compound	symmetry	case	experiment	theory	remark	result
L12 PuAl3	-	+4.5% biaxial strain parallel to (001), zero out-of-plane strain	-	DFT-PBEsol	-	average nearest-neighbor distance 3.043 angstrom; shortest Al–X distance (X in the first shell) 3.043 angstrom; largest Al–ligand distance in the first coordination shell 3.109 angstrom
C3H6N10O3	P1, #1	under an applied pressure of 6 GPa	-	DD-r2SCANH	-	calculated energy gap 2.89 eV
Hf3NbC2N2	R3m	-	-	PET-OMat-S (machine-learned potential)	-	compression modulus 247 GPa
IrAsTe	Pmn21, #31	-	IrAsTe (pyrite-type derivative): density 11.19 g/cm³ (298 K, X-ray density)	DFT-r2SCAN	-	cell parameter a 3.941 angstrom; lattice parameter b 5.066 angstrom; c-axis length 6.211 angstrom; density 10.57 g/cm3; average nearest-neighbor distance 2.532 angstrom
chalcopyrite CuGaS2	I-42d	-0.75% uniaxial strain along [100]	unstrained CuGaS2 (I-42d): volume 18.72 Å³/atom (diffraction)	DFT-PBEsol	-	average volume per atom 18.3 A^3/atom
Ta4VMn5	P4/mmm, #123	(001)-plane biaxial strain: -1%	-	DFT-HSE06	-	DOS within ~0.2 eV of E_F 0.177 states/eV per atom; strain energy 5.215 meV per atom; direction-averaged in-plane stress σ_ip (positive for tension) -6.099 GPa
LiSr2AgP2	Amm2, #38	-	-	PET-OMat-S (machine-learned potential)	-	average volume per atom 23.1 A^3/atom
HfVS3Te	P3m1, #156	-	-	vdW-DF-C09	-	DOS within ~0.2 eV of E_F 0.437 states/eV per atom; spin polarization around the Fermi energy 65.34 %; maximum local spin moment 1.165 Bohr magnetons
C26H18Se2	P-1, #2	-	-	HSE06+D3	doubtful	electron effective mass m* 7.05 mₑ
L12 TiPt3	Pm-3m	-1% uniaxial strain along [001]	unstrained TiPt3 (Pm-3m): volume 14.80 Å³/atom (diffraction)	TPSS	-	average volume per atom 15.1 A^3/atom
K3Ag2AuAs2	P1, #1	-	-	DFT-r2SCAN	-	direction-averaged hole mass m_h (harmonic mean) 0.502 mₑ; relative energy vs. C2/m ordering 1.588 meV per atom
Ga2AsPO6	R3m, #160	-	-	DFT-r2SCAN	-	direction-averaged hole mass m_h (harmonic mean) 4.043 mₑ